Simulation summary

Crystal, Symmetry, System, measured, Method, Remark, Result
trigonal MgZn₇O₈, P3m1, "under biaxial strain of -3% in the (0001) plane, other dimensions fixed", -, PET-OMAD-S (machine-learned potential), -, "energy relative to the unstrained cell 22.30 meV/atom; mean in-plane stress, positive in tension -10.68 GPa"
cubic InS, Fm-3m, -, -, PBE+D3(BJ), -, density of states within about 0.2 eV of the Fermi level 0.493 states/eV per atom
trigonal Sn₃SSe₅, P3m1, under uniaxial strain of -1.5% in the [0001] direction, -, PBE+D3(BJ), -, mean electron effective mass 0.26 electron masses
Mo₂SSe₃, -, two-dimensional structure, -, DFT (PBEsol), -, mean distance to the nearest neighbour 2.453 Å; height between the outermost atoms 3.381 Å; lattice constant a 3.236 Å; lattice constant b 5.600 Å; mean distance from the Mo site to its first shell of neighbours 2.669 Å
HfWS3Se, P3m1, -, -, PBE+D3(BJ), -, volume 20 Å³ per atom
cubic BaCd, Pm-3m, -, -, MACE-MPA-0 (machine-learned potential), without LO-TO splitting, highest zone-center phonon frequency 78 cm⁻¹
tetragonal SnBi₂Te₄, I-4m2, -, -, rev-vdW-DF2, -, volume 37 Å³ per atom
trigonal HgZnO₂, P3m1, pressure: 10 GPa, -, DFT-LDA, -, theoretical band gap 0.0 eV
monoclinic HfTi₇Si₈, Pm, under uniaxial strain of -1% in the [010] direction, -, r2SCAN meta-GGA, -, longest distance from Hf to its first shell of neighbours 2.831 Å; mean transverse strain 0.309 %
orthorhombic Ge₂N₂O, Cmc2₁, -, -, r2SCAN meta-GGA, -, hole mass (harmonic mean over directions) 1.485 m_e
cubic SrCaHfPbO₆, F-43m, -, -, HSE06@PBE, -, theoretical band gap 4.3 eV
Hg6S3SeTe2, P3m1, on the lattice of Cd6S3SeTe2, -, DFT (PBEsol), -, mean distance to the nearest neighbour 2.592 Å; mean distance from the Hg site to its 4 nearest neighbours 2.645 Å
anatase-type SnO2, I41/amd, +1.2% biaxial strain in the (001) plane, "unstrained SnO2 (P42/mnm): electronic permittivity = 4.05 (average over crystal directions); unstrained SnO2 (rutile, P42/mnm): refractive index = 2.006", revPBE+D3(BJ), -, lowest optical phonon at the zone centre (negative if imaginary) 140.0 cm⁻¹; mean electronic relative permittivity 4.272; long-wavelength refractive index (mean over directions) 2.067
orthorhombic CdGeCS, Pmm2, -, -, DFT (PBEsol), -, density 5.407 g/cm³; mean distance to the nearest neighbour 2.118 Å; lattice constant a 3.360 Å; lattice constant b 3.765 Å; lattice constant c 5.563 Å; mean distance from the Cd site to its 2 nearest neighbours 2.210 Å
cubic CuCl₂, Fm-3m, -, CuCl2 (C2/m): volume = 21.92 Å³/atom (diffraction), GFN1-xTB (tight binding), -, volume 19 Å³ per atom
rhombohedral ScY₂Al₂N₅, R3m, -, -, DFT (PBEsol), -, volume 14 Å³ per atom
trigonal Zr₂VSnSe₈, P-3m1, -, -, r2SCAN meta-GGA, -, net magnetic moment 0.1 μB per atom
hexagonal SiPb, P6₃/mmc, -, -, DFT (PBEsol), -, volume 25 Å³ per atom
orthorhombic LiHfZr₂, Pmm2, pressure: 3 GPa, -, DFT (PBEsol), -, density of states within about 0.2 eV of the Fermi level 1.162 states/eV per atom
monoclinic AlGa₃N₂Sb₂, Cm, -, -, DFT (PBEsol), -, shortest distance from Al to its first shell of neighbours 1.926 Å; longest distance from Al to its first shell of neighbours 1.926 Å
tetragonal Fe₂PtNi, P4mm, under uniaxial strain of +3% in the [001] direction, -, DFT (PBEsol), doubtful, energy relative to the unstrained cell 6.609 meV/atom
orthorhombic Mg₁₄ZnGa, Amm2, -, -, DFT (PBE), -, formation energy 0.0 eV per atom
hexagonal LaPrCl₆, P-6, +1.6% isotropic strain within the (0001) plane, -, DFT (PBEsol), -, theoretical band gap 0.2 eV
trigonal GaSc₂N₃, P3m1, -, -, DFT (PBE), -, bulk modulus 138 GPa